{"formula": "ordered AlP0.6Sb0.4(1 0 0)", "sg": "I-4m2", "case": "4.1 Å slab", "xc": "PET-OMat-S+D3(BJ) (machine-learned potential)", "γ_surf [J/m²]": 0.77}
{"formula": "In5P3Sb2", "sg": "R3m", "case": "Si substituting for Sb (site 2 of 2), 25% Si", "xc": "PBEsol", "lattice constant a [Å]": 4.270, "unit-cell edge length c [Å]": 53.37, "average distance from the dopant site to its 4 nearest neighbors [Å]": 2.600, "atomic volume change ΔΩ/Ω_0 [%]": -2.784}
{"formula": "wurtzite zinc oxide", "sg": "P6_3mc", "xc": "GW (G0W0@PBE)", "calculated largest spacing between adjacent energy levels near the Fermi level [eV]": 1.866, "calculated occupied-unoccupied gap [eV]": 1.866, "measured": "band gap = 3.37 eV (powder, 10 K, photoluminescence)"}
{"formula": "ordered In0.5Ga0.5As0.75Sb0.25", "sg": "Pm", "xc": "r²SCAN", "calculated occupied-unoccupied gap [eV]": 0.000}
{"formula": "Pb4SnSeTe4", "sg": "Imm2", "case": "(100) surface, 9.1 Å film", "xc": "PBE", "γ_surf [J/m²]": 0.18}
{"formula": "YNbO4 (yttrium niobate)", "sg": "P2_1", "xc": "PBE", "electron effective mass [m_e]": 1.50}
{"formula": "TiNb2CN2", "sg": "Imm2", "case": "(010) surface, 6.5 Å film", "xc": "PBEsol", "γ_surf [J/m²]": 1.65}
{"formula": "Fe2CoPd(1 1 0)", "sg": "P4/mmm", "case": "7.8 Å slab", "xc": "PBE", "γ_surf [J/m²]": 1.99}
{"formula": "ordered In0.5Ga0.5P(1 0 0)", "sg": "Pmn2_1", "case": "10.0 Å slab", "xc": "r2SCAN+D3(BJ)", "calculated minimum direct band gap [eV]": 1.346, "measured": "bulk In0.5Ga0.5P (alloy, F-43m): band gap = 1.9 eV (295 K)"}
{"formula": "Nb2CN", "sg": "Pmmn", "case": "(001) surface, 18.8 Å film", "xc": "PBEsol", "calculated electronic band gap [eV]": 0.00}
{"formula": "B20 CoSi", "sg": "P213", "case": "(001) surface, 4.4 Å film", "xc": "PBEsol", "mean distance to the closest neighbouring atom [Å]": 2.271, "slab thickness between the outermost nuclei [Å]": 2.833, "shortest interatomic distance d_min [Å]": 2.257}
{"formula": "InGaAlP3", "sg": "Cm", "xc": "PET-OMat-S (machine-learned potential)", "volume [Å3/atom]": 22.6}
{"formula": "Hg2SiO4", "sg": "Fddd", "xc": "PBE+D3(BJ)", "E_f [eV/atom]": -1.39}
{"formula": "HfIr3Co2RhAs4", "sg": "Amm2", "xc": "PBE", "volume [Å3/atom]": 15.1}
{"formula": "ordered AlSe0.5S0.5", "case": "neutral V_{S} center in a sheet, calculated in a cell of 36 atoms", "xc": "PBEsol", "ionization energy [eV]": 5.61}
{"formula": "PbCdSSe(11-20)", "sg": "R3m", "case": "8.2 Å slab", "xc": "MACE-MPA-0+D3(BJ) (machine-learned potential)", "γ_surf [J/m²]": 0.49}
{"formula": "ZrMoS4", "sg": "R3m", "case": "Ta_{Zr} center, site fraction 1/4", "xc": "r2SCAN+D3(BJ)", "remark": "doubtful", "average DOS within approximately ±0.4 eV of the Fermi level [states/eV per atom]": 0.264}
{"formula": "InGa2Se3", "sg": "P3m1", "case": "neutral V_{In} center (site 2 of 2), 36-atom cell, μ_i = μ_i(pure element)", "xc": "PET-OMat-S (machine-learned potential)", "remark": "doubtful: it includes the strain energy of another functional's geometry", "ΔE_f [eV]": 1.74}
{"formula": "ZrSe2 (zirconium diselenide)", "sg": "P-3m1", "case": "P_{Se} center, +0.75% biaxial strain in the (0001) plane, 1/18 doping", "xc": "PBE+D3(BJ)", "remark": "doubtful", "substitutional energy [eV]": 1.72}
{"formula": "NbSbF", "sg": "R3m", "case": "(11-20) surface, 6.1 Å film", "xc": "PBEsol", "average DOS within approximately ±0.2 eV of the Fermi level [states/eV per atom]": 0.378}
{"formula": "InAlSb2", "sg": "P3m1", "case": "(11-20) surface, 4.5 Å film", "xc": "r²SCAN", "ionization energy [eV]": 5.41}
{"formula": "BN", "case": "sheet", "xc": "HSE06", "ionization energy [eV]": 6.67}
{"formula": "ordered In0.5Al0.5N", "sg": "Pm", "xc": "PBEsol", "calculated electronic band gap [eV]": 0.81, "measured": "In0.5Al0.5N (alloy, wurtzite, P63mc): optical gap = 2.56 eV (film, sputtered on sapphire, degenerate n-type 10^20-10^21 cm-3, Burstein-Moss shifted)"}
{"formula": "ordered Sn0.25Si0.25Ge0.5SSe", "sg": "Pm", "case": "neutral V_{S} center (next to 2 Ge and 1 Sn), calculated in a cell of 24 atoms", "xc": "r2SCAN+rVV10", "remark": "doubtful", "average DOS within approximately ±0.4 eV of the Fermi level [states/eV per atom]": 0.104}
{"formula": "ordered In0.5Ga0.5P0.5Sb0.5(11-20)", "sg": "P3m1", "case": "6.3 Å slab", "xc": "LDA", "EA [eV]": 4.78}
{"formula": "GeSb2Se4(10-11)", "sg": "R-3m", "case": "3.5 Å slab", "xc": "PBE", "mean distance to the closest neighbouring atom [Å]": 2.621, "slab thickness between the outermost nuclei [Å]": 2.713, "shortest interatomic distance d_min [Å]": 2.534}
{"formula": "tetragonal hafnium oxide(1 0 0)", "case": "7.2 Å slab", "xc": "HSE06@PBE", "calculated minimum direct band gap [eV]": 5.533, "measured": "bulk HfO2 (phase not stated): smallest direct gap = 5.9 eV"}
{"formula": "Y2CoAgBi2", "sg": "R3m", "case": "Zr_{Y} center (next to 1 Co), site fraction 1/8", "xc": "PBEsol", "lattice constant a [Å]": 4.633, "unit-cell edge length c [Å]": 22.63, "average distance from the dopant site to its nearest neighbor [Å]": 2.332, "atomic volume change ΔΩ/Ω_0 [%]": -0.691}
{"formula": "TaW", "sg": "Cmmm", "xc": "PBE", "lattice constant a [Å]": 3.241, "length of lattice vector b [Å]": 4.628, "unit-cell edge length c [Å]": 4.544, "theoretical density [g/cc]": 17.77, "mean distance to the closest neighbouring atom [Å]": 2.791, "shortest interatomic distance d_min [Å]": 2.791}
{"formula": "Sc2Al", "sg": "P6_3/mmc", "xc": "LDA", "remark": "doubtful: it includes the strain energy of another functional's geometry", "E_f [eV/atom]": -0.35}
{"formula": "fct PtFe(1 1 0)", "case": "3.8 Å slab", "xc": "AM05", "net magnetization [μB per atom]": 1.78}
{"formula": "TiTaRu2", "sg": "P4/mmm", "xc": "PBEsol", "lattice constant a [Å]": 3.063, "unit-cell edge length c [Å]": 6.292, "theoretical density [g/cc]": 12.13, "mean distance to the closest neighbouring atom [Å]": 2.658, "shortest interatomic distance d_min [Å]": 2.639}